First-principles data

With r²SCAN, we obtain for KTa2W2N5 [P-6m2] a calculated density of 12.40 g/cm³, an E_hull (compound itself excluded from the hull) of 45 meV per atom, a cohesive energy per atom of 6.54 eV per atom and a density of states at the Fermi level of 0.05 per eV per atom.
With r2SCAN+rVV10, we obtain for GaHg2Ca4KC16 [P-3m1, trigonal] an E_f of -0.15 eV per atom.
With r2SCAN+rVV10, we obtain for the cesium magnesium selenide Cs2MgSe2 [Ibam, orthorhombic] a mean atomic volume of 36.6 Å³/atom.
With a hybrid's calculation of manganese's light (HSE06 ΔSCF on r2SCAN+U's structure, scaled to measurement), we obtain for CaC2S2O6F6 [R-3, rhombohedral] a luminescence energy of divalent manganese of 2.1 eV.
Calculations on Hf5O9S [Pca2_1, orthorhombic] with r²SCAN yield a shear modulus of elasticity of 92 GPa and a Young's modulus of 237 GPa.
With r2SCAN+U, we obtain for the nickel iridium oxide Ni29Ir2O32 [Cm, monoclinic] an E_f of -1.15 eV per atom.
With r2SCAN+rVV10, we obtain for the vanadium telluride V3Te2 [I4/mmm, tetragonal] a net spin moment of 0.17 μB/atom.
With r2SCAN+rVV10, we obtain for the (110) surface of thallium cadmium chloride Tl3CdCl5 [C2/m, monoclinic] (remark: perhaps lowered by a distortion) a surface energy γ of 0.30 J/m².
Calculations on chalcopyrite CuAlS2 [I-42d] with HSE06 yield an E_f of -0.99 eV per atom.
Calculations on In3PtIr5GeS4 [P2, monoclinic] with HSE06 yield a computed minimum direct band gap of 0.64 eV, a computed Eg (with SOC) of 0.24 eV, a calculated density of 11.35 g/cm³ and an E_hull (compound itself excluded from the hull) of 55 meV per atom.
With r2SCANh, we obtain for the zinc palladium tantalum oxide Zn7PdTa16O48 [Cmmm, orthorhombic] an E_f of -2.77 eV per atom.
With r2SCAN+rVV10, we obtain for Mg12SbTe10I [Pmm2, orthorhombic] a shear modulus of elasticity of 13 GPa and a Young's modulus of 34 GPa.
With r²SCAN, we obtain for the (100) surface of hafnium tungsten oxide Hf7WO16 [P1, triclinic] (remark: may be polar) a surface energy γ of 1.47 J/m².
With r2SCAN+rVV10, we obtain for the (100) surface of Bi2Se2S [Pnma, orthorhombic] a surface energy γ of 0.26 J/m².
With r2SCAN+rVV10, we obtain for Y2Te5O13 [P-1, triclinic] an E_f of -1.91 eV per atom.
With HSE06, we obtain for Al18AsN17 [Pmc2_1, orthorhombic] a computed Eg (with SOC) of 3.34 eV.
With r2SCAN+rVV10, we obtain for the (112) surface of InBrF2 [I4_1/amd, tetragonal] (remark: about 0.7 eV more on a face of like energy) a semilocal ionisation potential IP = E_vac − EV of 8.67 eV and an electron affinity (semilocal DFT) of 5.39 eV.
Calculations on the (10-17) surface of ScNi3 [R-3m] with r²SCAN yield a surface energy γ of 2.25 J/m².
Calculations on the (10-13) surface of MgScTa2N4 [P-3m1] with r²SCAN yield a surface energy γ of 2.31 J/m².
Calculations on Nb2C [Pnnm] with r²SCAN yield a net spin moment of 0.00 μB/atom.
With a search for hops corrected in HSE06 (with a learned potential, which alone relaxed some or all structures), we obtain for the nickel gallium oxide Ni7Ga2O10 [P-1, triclinic] (ion: Cu, by: interstitial, directions: 1) a copper interstitial migration energy along the most favorable pathway (HSE06) of 4.59 eV.
Calculations on the (221) surface of Pt2CuAl intermetallic [P4/mmm, tetragonal] with r²SCAN yield a work function φ of 4.73 eV.
Calculations on the zinc titanium oxide Zn2Ti3O8 [P6_3mc, hexagonal] with r²SCAN yield a calculated density of 4.72 g/cm³, an E_hull (compound itself excluded from the hull) of 42 meV per atom and a cohesive energy per atom of 5.84 eV per atom. When ZnTi1.5O4 (alloy, spinel, Fd-3m) is measured, the density is 4.52 g/cm³ (X-ray density).
Calculations on ordered Hf1.5Ti0.5Po [Pmma, orthorhombic] with r2SCAN+D4 yield a maximum local magnetic moment of 0.35 μ_B, a magnetisation μ0M of 0.00 T, a magnitude of the spin polarisation of the Fermi-level density of states of 0.00 % and a magnetic energy difference ΔE = E_other − EFM (lowest-energy other order) of -6 meV per magnetic atom.